| Compound | Symmetry | System | lab value | Theory | Remark | Result |
|---|---|---|---|---|---|---|
| CsK(SH)(SeH) | P2_1/m | - | - | r²SCAN+rVV10 | - | bulk modulus 14 GPa |
| CdGa2Se4 | R3 | - | CdGa2Se4 (defect chalcopyrite, I-4): bulk modulus 42 GPa (high-pressure X-ray diffraction) | r²SCAN+rVV10 | - | bulk modulus 34 GPa |
| sodium gallium hafnium nitride NaGa2Hf2N5 | P3m1 | - | - | r2SCAN meta-GGA | - | density 8.06 g/cm³; cohesive energy 5.57 eV/atom |
| garnet-type Na3Fe3Te2O12 | - | - | - | r²SCAN+rVV10 | - | bulk modulus 103 GPa |
| Fe12Rh16Ga3 | Fm-3m | - | - | r2SCAN meta-GGA | - | density 9.90 g/cm³; energy above competing phases 38 meV/atom; cohesive energy 5.20 eV/atom; states at Fermi level 0.42 per eV per atom |
| platinum gallium arsenide Pt5GaAs | P4/mmm | (001) surface plane | - | r2SCAN meta-GGA | - | adsorption energy of H by r2SCAN -0.59 eV |
| Cs12HfSiTe2F16 | P4/mmm | - | - | G0W0 from r²SCAN | - | calculated band gap by G0W0 4.60 eV |
| W3Al | P4/nmm | (001) surface | - | r2SCAN meta-GGA | on (001), O next to Al, H to W | energy of H2O's fragments side by side in r2SCAN -1.40 eV |
| Mo4MnSiB2 | I4/mcm | - | - | r2SCAN meta-GGA | - | net moment 0.00 μB/atom |
| Zn2SiO4 | R-3 | - | - | r²SCAN+rVV10 | - | density-of-states mass of the electrons 0.39 mₑ; density-of-states mass of the holes 4.05 mₑ; electrons' least distance to the next band, among the states near their edge 2.78 eV; electron mass in the lightest direction 0.38 mₑ; electron mass in the heaviest direction 0.40 mₑ; distance from the electrons' edge to the other spin's 0.00 eV |
| Ca3Fe2Hf2SiO12 | I4_1/acd | - | - | r²SCAN+U | - | volume 12.5 Å³/atom |
| Fe-Rh-Zn compound FeRh3Zn2 | P-3m1 | - | - | r2SCAN meta-GGA | - | largest atomic moment 3.44 μB; magnetisation 0.00 T; size of the spin polarisation at Fermi level 0.00 %; lead of parallel spins over the best other order -43 meV per magnetic atom |
| Li-Hf-Ni-Al compound LiHfNiAl | F-43m | - | - | r2SCAN meta-GGA | - | net moment 0.00 μB/atom |
| Ta3W13SnSb | I4mm | - | - | r2SCAN meta-GGA | - | volume 17.3 Å³/atom |
| barium strontium ytterbium sulfide Ba2Sr6YbS9 | P-31m | - | - | r²SCANh | - | energy of formation -2.46 eV/atom |
| tantalum nitride Ta4N5 | I4/m | (001) surface plane | - | r2SCAN meta-GGA | - | surface energy 1.53 J/m2 |
| AgMgZnAlTe4 | I-4 | - | - | r²SCAN+rVV10 | - | volume 30.5 Å³/atom |
| Si2AsH4 | R-3 | - | - | r2SCAN meta-GGA | - | density 1.80 g/cm³; energy above competing phases 23 meV/atom; cohesive energy 3.09 eV/atom |
| bcc K | - | - | - | r²SCAN+rVV10 | - | net moment 0.00 μB/atom |
| TlNd4Te3 | I4/mmm | - | - | r²SCAN+rVV10 | 4f moments left out | net moment 0.00 μB/atom |
| Ti2CoAl3 | R-3m | (11-23) surface | - | r2SCAN meta-GGA | - | surface energy 1.90 J/m2 |
| palladium platinum arsenide Pd2PtAs | I-4 | - | - | HSE06 hybrid DFT | - | energy of formation -0.42 eV/atom |
| Ta6NbPdSe | P4/nmm | - | - | rev-vdW-DF2 | - | net moment 0.00 μB/atom |
| hafnium ruthenium nitride Hf11RuN16 | P2 | - | - | r²SCANh | - | density 12.54 g/cm³ |
| gold gallium oxide AuGaO2 | P6_3/mmc | - | - | HSE06 hybrid DFT | - | calculated band gap 1.05 eV |
| LiVIr2 | Fm-3m | (210) surface | - | r²SCAN+rVV10 | - | surface energy 3.23 J/m2 |
| BeSiN2 | Pbam | - | BeSiN2 (wurtzite, P63mc): density 3.24 g/cm³ (X-ray density) | r2SCAN meta-GGA | - | density 3.22 g/cm³; energy above competing phases 11 meV/atom; cohesive energy 5.90 eV/atom |
| defect chalcopyrite ZnAl2Se4 | - | V_Zn^{0}, Zn-rich | - | r²SCAN+rVV10 | - | defect formation energy 3.74 eV |
| Mg(BF4)2 | C2/m | (001) surface | - | r²SCAN+rVV10 | - | ionization energy 11.17 eV |
| tin bismuth telluride Sn2BiTe | R-3m | - | - | r²SCAN+rVV10 | - | shear modulus 17 GPa; Young's modulus 46 GPa |
| ZnVF7 | Imma | - | - | r²SCAN+rVV10 | - | density 3.42 g/cm³; energy above competing phases 46 meV/atom; cohesive energy 4.21 eV/atom |
| Co-Rh-Al compound Co3Rh3Al2 | P4/mmm | - | - | r2SCAN meta-GGA | - | energy of formation -0.57 eV/atom |